First-principles data

NaInCl4 (space group R-3m)
functional: PBEsol
remark: without LO-TO splitting
highest Γ-point phonon frequency: 306 1/cm

tetragonal CuAgCl2 (space group P-4m2), external pressure of 4 GPa
functional: PBEsol
remark: without LO-TO splitting
highest Γ-point phonon frequency: 275 1/cm

rhombohedral In4GaN5 (space group R-3m)
functional: MACE-MPA-0 (machine-learned potential)
remark: without LO-TO splitting
highest Γ-point phonon frequency: 508 1/cm

tetragonal HfNbSn2O8 (space group P-4m2)
functional: MACE-MPA-0 (machine-learned potential)
remark: without LO-TO splitting
highest Γ-point phonon frequency: 662 1/cm

trigonal CaCd2P2 (space group P-3m1), uniaxially strained by +0.8% along [11-20]
functional: PBEsol
remark: without LO-TO splitting
highest Γ-point phonon frequency: 254 1/cm

alpha-cristobalite SiO2 (space group P41212)
functional: PBEsol
remark: without LO-TO splitting
highest Γ-point phonon frequency: 1177 1/cm
expt.: highest zone-centre phonon = 1196 cm⁻¹ (powder, infrared spectroscopy)

rhombohedral Zn2SnGeO6 (space group R3)
functional: rigid-ion Morse (force field)
remark: without LO-TO splitting
highest Γ-point phonon frequency: 842 1/cm

trigonal CdHgSSe (space group P3m1), +1% (0001) biaxial strain
functional: MACE-MPA-0 (machine-learned potential)
remark: without LO-TO splitting
highest Γ-point phonon frequency: 219 1/cm

hexagonal InGaSe3 (space group P63/mmc)
functional: SevenNet-0 (machine-learned potential)
remark: without LO-TO splitting
highest Γ-point phonon frequency: 237 1/cm

c-Si
functional: revTPSS
remark: without LO-TO splitting
highest Γ-point phonon frequency: 510 1/cm
expt.: highest zone-centre phonon = 521 cm⁻¹ (diamond, Raman scattering)

cubic Ti4CN3 (space group Pm-3m), external pressure of 2.5 GPa
functional: PBEsol
remark: without LO-TO splitting
highest Γ-point phonon frequency: 632 1/cm

BN, two-dimensional (2D) nanosheet, +1.5% in-plane biaxial strain
functional: GFN1-xTB (tight binding)
remark: without LO-TO splitting
highest Γ-point phonon frequency: 1167 1/cm